First-principles data

TiGeSi (F222), -2% uniaxial strain along [001] | PBE | volume: 15.0 Å³ per atom
Ca$_{3}$GeO (Imma) | MACE-MPA-0 (machine-learned potential) | volume: 21.7 Å³ per atom; vs expt.: Ca3GeO (Pm-3m): volume = 21.14 Å³/atom (diffraction)
BaCaTi2O6 (Amm2), -1% biaxial strain in the (001) plane | PET-MAD-S 1.6 (machine-learned potential) | volume: 12.1 Å³ per atom
HfMoN2 (P-3m1) | PET-OMat-S (machine-learned potential) | volume: 11.0 Å³ per atom